LDA gives SnSi₂O₆ (space group C222, #21) (at 12 GPa) a volume of 10.5 Å³/atom.
BLYP predicts that Sn₄ZnS₅ (space group I4/mmm, #139) has a volume of 27.5 Å³/atom.
LDA gives IrPt₂NiSi₂ (space group R-3m, #166) (at 8 GPa) a volume of 13.9 Å³/atom.
GGA-PBE predicts that Sc2InAlN4 (space group P2/m) (-3% biaxial strain in the (010) plane) has a volume of 10.7 Å³/atom.
GGA-PBEsol predicts that perovskite rubidium trifluoromanganate (remark: not the ground state) has a volume of 15.2 Å³/atom.
PBEsol+D3(BJ) gives In₅AlN₆ (space group P3m1, #156) a volume of 14.6 Å³/atom.
PET-OMat-S (machine-learned potential) gives rock-salt carborundum (space group Fm-3m, #225) a volume of 8.4 Å³/atom. In the lab, SiC (24-layer polytype, R3m) shows a volume of 10.37 Å³/atom (diffraction).
GGA-PBEsol predicts that ordered RuGe₀.₅Si₀.₅ (space group P2₁, #4) (at 1.5 GPa) has a volume of 13.4 Å³/atom.
GGA-PBEsol predicts that Li₃Al₂ (space group R-3m, #166) (+2% equibiaxial strain in (0001)) has a volume of 16.7 Å³/atom.
LDA predicts that L11 NiCu has a volume of 10.4 Å³/atom.
GGA-PBEsol predicts that In₂GaAl₃N₆ (space group Cm, #8) has a volume of 12.1 Å³/atom.
GGA-PBE predicts that orthorhombic perovskite barium titanium oxide has a volume of 13.5 Å³/atom. Experimentally, it has a volume of 12.87 Å³/atom (diffraction).
rigid-ion Morse (force field) predicts that Ba3ZrTi2O9 (space group P4mm) (+1.5% biaxial strain in the (001) plane) has a volume of 13.8 Å³/atom.
WC predicts that PtPdZn₂ (space group Pmmm, #47) (-2% equibiaxial strain in (001)) has a volume of 13.6 Å³/atom.
PET-OMAD-S (machine-learned potential) predicts that Ta₅P₆ (space group P6₃/mcm, #193) has a volume of 16.1 Å³/atom.
r²SCAN predicts that HfZr₂TiO₈ (space group P2, #3) (25% unlike-species pairs, P2 ordering) has a volume of 13.5 Å³/atom.
r²SCAN+D3(BJ) gives WMo3S6Se2 (space group Cm) (at 6 GPa) a volume of 17.0 Å³/atom.
PET-OMat-S (machine-learned potential) gives monoclinic hafnium dioxide (+1.5% equibiaxial strain in (001)) a volume of 11.9 Å³/atom. Experiment gives unstrained HfO2 (P21/c) a volume of 11.53 Å³/atom (diffraction).
GGA-PBE predicts that InSb (space group P-6m2) has a volume of 27.3 Å³/atom. As measured, InSb (F-43m) has a volume of 33.85 Å³/atom (diffraction).
GGA-PBE gives ordered CdSe₀.₄Te₀.₆ (space group R3m, #160) a volume of 33.6 Å³/atom.
SevenNet-l3i5 (machine-learned potential) predicts that NaYPd₁₀ (space group P6/mmm, #191) has a volume of 18.4 Å³/atom.
PET-MAD-S 1.6 (machine-learned potential) gives Au₂Ag₃Cu₃ (space group P4mm, #99) a volume of 15.3 Å³/atom.
MACE-MPA-0 (machine-learned potential) predicts that Mg3P2 (space group Pn-3m) has a volume of 21.6 Å³/atom. Experiment gives it a volume of 20.75 Å³/atom (diffraction).
CHGNet 0.3.0 (machine-learned potential) predicts that TaNBr (space group Cmmm, #65) (remark: doubtful: it relaxed to a cell whose proportions differ from the given one's by over 8%) has a volume of 17.9 Å³/atom.